Task: estimate the DFT (PBE) result for SmCo3Ga2 (P6/mmm).
Answer: lattice constant a 9.058 Å and lattice constant c 3.841 Å

Task: estimate the GFN1-xTB (tight binding) result for fcc Ir (Fm-3m) (-0.75% biaxial strain in the (111) plane).
Answer: volume 15 Å³ per atom
As measured, unstrained Ir (Fm-3m) has a volume of 14.15 Å³/atom (diffraction).

Q: What does DFT (PBE) give for ordered Mg₀.₅Cd₀.₅GeO₂ (Pm)?
A: The volume is 15 Å³ per atom.

Q: What does rVV10 give for Lu₂Ge₂O₅ (P3̄m1) (remark: doubtful)?
A: The mean distance from the Lu site to its 3 nearest neighbours is 2.125 Å.

Task: estimate the HSE06@PBE result for K₂Li₃GaO₄ (P2₁/c) (+1.6% equibiaxial strain in (001)).
Answer: calculated band gap 5.0 eV

Task: estimate the SCAN result for a sheet of ZnAl2Se4.
Answer: electron affinity 3.3 eV

Q: What does PBE+U give for PtV₂O₆ (Cmmm)?
A: The formation energy is -2.0 eV per atom.

Q: What does HSEsol give for TiO₂ (P3₁21) (keeping the GeO₂ lattice)?
A: The calculated smallest direct gap is 5.361 eV.
Experimentally, unstrained TiO2 (anatase, I41/amd) has a smallest direct gap of 3.5 eV.

Task: estimate the DFT (r2SCAN) result for Zn₂Al₂O₅ (P6₃/mmc) (P = 4 GPa).
Answer: calculated band gap 2.7 eV

Q: What does DFT (r2SCAN) give for tetragonal WO₃ (P4/nmm) (remark: without LO-TO splitting)?
A: The highest zone-center phonon frequency is 1056 cm⁻¹.

Q: What does rigid-ion Morse (force field) give for Mg₄Zn₃O₇ (R3̄m) (ordered R3̄m structure with 14% unlike-atom pairs)?
A: The volume is 9 Å³ per atom.

Task: estimate the DFT (PBEsol) result for a freestanding sheet of MoSe₂ (ε_biax = +2% in plane).
Answer: energy relative to the unstrained cell 10.03 meV/atom and mean in-plane stress, positive in tension 2.662 N/m

Q: What does DFT-LDA give for ordered Ge₀.₅SiSn₀.₅C (P3m1)?
A: The density of states within about 0.4 eV of the Fermi level is 0.255 states/eV per atom.

Task: estimate the HSE06@PBE result for In₂GaYN₄ (Pm).
Answer: calculated band gap 1.7 eV

Q: What does DFT (PBEsol) give for RuAl₂ (I4/mmm)?
A: The elastic constant C44 is 173.5 GPa, the Poisson's ratio (Hill average) is 0.213, the longitudinal speed of sound in a polycrystal is 7.451 km/s, the transverse speed of sound in a polycrystal is 4.502 km/s and the elastic Debye temperature is 619.5 K.
As measured, RuAl2 (orthorhombic TiSi2 type, Fddd) has a Debye temperature of 520 K (ceramic, from elastic constants, ultrasonic pulse echo).

Q: What does DFT-LDA give for a freestanding sheet of MoTe₂ (ε_biax = -1% in plane)?
A: The ionization potential is 5.1 eV.

Q: What does DFT (PBE) give for Ca₂LaFeO₆ (R3̄) (keeping the Sr₂LaFeO₆ lattice)?
A: The mean distance to the nearest neighbour is 2.069 Å and the mean distance from the Ca site to its 6 nearest neighbours is 2.451 Å.

Q: What does DFT (PBEsol) give for ordered Hf₀.₂₅Zr₀.₂₅Ti₀.₅O₂ (C222) (uniaxial strain ε = -1% along [010])?
A: The energy relative to the unstrained cell is 0.576 meV/atom and the uniaxial stress, positive in tension is -1.262 GPa.

Task: estimate the vdW-DF-C09 result for RbAlPBr (Cc) (remark: doubtful).
Answer: mean electron effective mass 0.29 electron masses

Q: What does PET-OMAD-S (machine-learned potential) give for CaMgSi (P4/nmm)?
A: The bulk modulus is 49 GPa.

Task: estimate the PBE+D3(BJ) result for TaTe₂ (R3̄m) (+3% uniaxial deformation along [112̄0], cell otherwise fixed).
Answer: density of states within about 0.2 eV of the Fermi level 0.641 states/eV per atom, mean Fermi velocity 4.848 10⁵ m/s, energy relative to the unstrained cell 6.862 meV/atom and uniaxial stress, positive in tension 2.866 GPa

Task: estimate the DFT (r2SCAN) result for MnFeCo (I4mm).
Answer: density of states within about 0.2 eV of the Fermi level 0.732 states/eV per atom, mean Fermi velocity 3.634 10⁵ m/s, spin polarisation near the Fermi level -42.78 % and largest spin moment on one atom 3.135 μB

Q: What does SevenNet-0 (machine-learned potential) give for HfZrSnO₆ (P3m1)?
A: The formation energy is -2.8 eV per atom.

Q: What does DFT (r2SCAN) give for TiTa (P3m1)?
A: The formation energy is 0.2 eV per atom.

Task: estimate the DFT (PBEsol) result for Cd₃Se₂Te (Imm2).
Answer: calculated smallest direct gap 0.380 eV

Task: estimate the RPBE result for ordered Hg₀.₅Zn₀.₅S₀.₅Se₀.₅ (P3m1).
Answer: lowest optical phonon at the zone centre (negative if imaginary) 35.99 cm⁻¹

Task: estimate the PET-OMat-S (machine-learned potential) result for 27R-SiC (-0.5% equibiaxial strain in (0001)).
Answer: volume 10 Å³ per atom
When unstrained SiC (27-layer polytype, R3m) is measured, the volume is 10.34 Å³/atom (diffraction).

Task: estimate the DFT (r2SCAN) result for Cu3Au-type Ni₃Pt (+2.25% equibiaxial strain in (001)).
Answer: calculated band gap 0.0 eV

Task: estimate the AM05 result for ordered CdS₀.₂₅Se₀.₇₅ (P3m1).
Answer: formation energy -0.6 eV per atom

Q: What does PBE0@PBE give for ordered Mg₀.₅Zn₀.₅F₂ (P4̄2₁m)?
A: The calculated band gap is 8.0 eV.

Task: estimate the r2SCAN+rVV10 result for AuCu3Sn4 (C2) (+1% biaxial strain in the (001) plane, other dimensions held).
Answer: density of states within about 0.4 eV of the Fermi level 0.320 states/eV per atom

Task: estimate the DFT (PBEsol) result for SnHgSeTe (Pmm2).
Answer: density of states within about 0.2 eV of the Fermi level 0.218 states/eV per atom and mean Fermi velocity 7.007 10⁵ m/s